| Compound | Space group | Case | Functional | Remark | Result | expt. |
|---|---|---|---|---|---|---|
| trigonal ZnSiN$_{2}$ | P3m1 | +1% uniaxial strain along [0001] | PET-OMAD-S (machine-learned potential) | - | frequency of the lowest Γ-point optical mode (negative values denote imaginary frequencies) 162.3 cm^-1 | - |
| hexagonal BP | P$\bar{6}$m2 | started as WC type | AM05 | - | D(E) averaged from about 0.2 eV below to about 0.2 eV above E$_{F}$ 0.294 states/eV per atom; Fermi velocity averaged over the Fermi surface 15.32 10⁵ m/s | - |
| hexagonal Rh$_{9}$Mo | P$\bar{6}$m2 | - | PET-MAD-S 1.6 (machine-learned potential) | - | frequency of the lowest Γ-point optical mode (negative values denote imaginary frequencies) 39.47 cm^-1 | - |
| hexagonal GeSiC$_{2}$ | P6$_{3}$mc | - | PBE | - | ρ 4.571 g/cc; average nearest-neighbor distance ⟨d$_{NN}$⟩ 1.915 Å; cell parameter a 3.173 Å; lattice parameter c 10.39 Å; average Ge-site bond length (4 nearest neighbors) 1.974 Å | - |
| NiPt | P-6m2 | +3.6% uniaxial strain along [0001] | PET-OMat-S (machine-learned potential) | - | strain energy per atom 12.56 meV atom⁻¹; uniaxial stress σ (positive in tension) 8.204 GPa | - |
| tetragonal VZrC$_{2}$ | P4/mmm | - | PET-OMAD-S (machine-learned potential) | - | c$_{44}$ 131.8 GPa; Poisson's ratio (Hill) 0.240; longitudinal wave velocity of the polycrystalline aggregate 8.534 km/s; shear sound speed (polycrystalline) 4.989 km/s; Debye characteristic temperature from elastic data 744.5 K | - |
| rutile SnO$_{2}$ | - | +1.6% uniaxial strain along [001] | PBEsol | - | cell parameter a 4.734 Å; lattice parameter c 3.257 Å; ρ 6.856 g/cc; average nearest-neighbor distance ⟨d$_{NN}$⟩ 2.054 Å; minimum distance from O to its nearest neighbors 2.054 Å; longest O–X distance (X = first-shell neighbor) 2.080 Å | unstrained SnO2 (P42/mnm): density = 7 g/cm³ (288 to 298 K); unstrained SnO2 (rutile, P42/mnm): a = 4.737, c = 3.186 Å (low temperature) |
| TiGeO4 | Cmmm | on the lattice of SnGeO4 | PBE | - | Debye characteristic temperature from elastic data 654.9 K | - |
| Li3AgCl3Br | I4mm | - | PBE | without LO-TO splitting | highest Γ-point phonon frequency 288 cm^-1 | - |
| MoSeTe | P-3m1 | +2.4% biaxial strain in the (0001) plane | GLLB-SC | - | computed band-gap energy 0.59 eV | - |
| AlB2-type ScB$_{2}$ | - | at 6 GPa | LDA | - | atomic volume 9.3 Å³/atom | ScB2 (P6/mmm) at ambient pressure: volume = 10.08 Å³/atom (diffraction) |
| tetragonal Mn$_{2}$LaGe$_{2}$ | I4/mmm | spins ferromagnetic | PBE | - | D(E) averaged from about 0.4 eV below to about 0.4 eV above E$_{F}$ 0.663 states/eV per atom; spin polarisation of the electronic states near the Fermi level -23.05 %; largest local magnetic moment (spin contribution) 1.996 μB | Mn2LaGe2 (I4/mmm): ordered moment = 3 μB (for Mn, 2 K, neutron diffraction) |
| rhombohedral NbSr$_{3}$LiO$_{6}$ | R$\bar{3}$c | - | PBE | - | incompressibility 91 GPa | - |
| InGaBi2 | P4/mmm | - | SevenNet-0 (machine-learned potential) | - | frequency of the lowest Γ-point optical mode (negative values denote imaginary frequencies) 11.76 cm^-1 | - |
| orthorhombic VHfSiGe | Pmm2 | - | SevenNet-l3i5 (machine-learned potential) | doubtful: it relaxed to a cell whose proportions differ from the given one's by over 8%; without LO-TO splitting | highest Γ-point phonon frequency 385 cm^-1 | - |
| rhombohedral PbHgO$_{3}$ | R32 | -1% biaxial strain in the (0001) plane | r²SCAN | doubtful | D(E) averaged from about 0.2 eV below to about 0.2 eV above E$_{F}$ 0.094 states/eV per atom | - |
| delafossite ScCuO2 | R-3m | +1.5% shear strain between [11-20] and [1-100] | PBE+U | doubtful | conduction-band effective mass 0.67 m_e | - |
| In8TeSSe6 | P3m1 | - | rVV10 | - | formation energy from the elements -0.46 eV atom⁻¹ | - |
| monoclinic SnGeSi$_{2}$O$_{8}$ | C2 | +2.4% biaxial strain in the (001) plane | PBEsol | - | cell parameter a 7.308 Å; b-axis length 7.293 Å; lattice parameter c 7.210 Å; ρ 3.245 g/cc; average nearest-neighbor distance ⟨d$_{NN}$⟩ 1.667 Å; minimum distance from Ge to its nearest neighbors 1.741 Å | - |
| L12 FePd$_{3}$ | - | - | SevenNet-0 (machine-learned potential) | - | atomic volume 14.8 Å³/atom | - |
| orthorhombic Sn$_{8}$AuPd | C222 | - | r²SCAN | - | D(E) averaged from about 0.2 eV below to about 0.2 eV above E$_{F}$ 0.340 states/eV per atom | - |
| rhombohedral SnGe$_{3}$ | R3m | +3% shear strain between [0001] and [1-100] | PBE | - | average nearest-neighbor distance ⟨d$_{NN}$⟩ 2.545 Å; minimum distance from Ge to its nearest neighbors 2.494 Å; longest Ge–X distance (X = first-shell neighbor) 2.692 Å | - |
| monoclinic MgSnGe$_{2}$N$_{4}$ | Cm | +2.4% biaxial strain in the (001) plane, other dimensions held | PBE | - | computed band-gap energy 0.98 eV | - |
| hexagonal Ni$_{3}$Mn$_{3}$SbP$_{2}$ | P$\bar{6}$ | - | r²SCAN | - | magnetic moment 1.16 Bohr magnetons per atom | - |
| LiInO2 | P4/mmm | - | vdW-DF2 | - | atomic volume 11.6 Å³/atom | - |
| orthorhombic In$_{7}$PAs$_{3}$Sb$_{3}$ | Imm2 | -1% biaxial strain in the (001) plane | PBE | - | strain energy per atom 1.264 meV atom⁻¹; average of the two in-plane principal stresses (tension taken as positive) -0.628 GPa | - |
| Sb$_{2}$OS$_{2}$ | - | sheet, +1.2% uniaxial strain in its plane, at right angles to a shortest lattice vector | r²SCAN | - | ionization potential (IP) 5.61 eV | - |
| monoclinic SnCuAg$_{2}$ | P2$_{1}$/m | +2.4% biaxial strain in the (001) plane, other dimensions held | PBE | doubtful | strain energy per atom 10.46 meV atom⁻¹ | - |
| hcp Rh | P6$_{3}$/mmc | - | SevenNet-0 (machine-learned potential) | - | frequency of the lowest Γ-point optical mode (negative values denote imaginary frequencies) 87.55 cm^-1 | - |
| monoclinic Al$_{2}$ScInN$_{4}$ | Pm | - | PBE | - | atomic volume 12.7 Å³/atom | - |
| MoWP₂I₂ | P6̄m2, No. 187 | under 3 GPa | PBE+D3(BJ) | - | volumetric strain -3.733 % | - |
| hexagonal CrWTe$_{4}$ | P$\bar{6}$m2 | - | rev-vdW-DF2 | - | atomic volume 25.5 Å³/atom | - |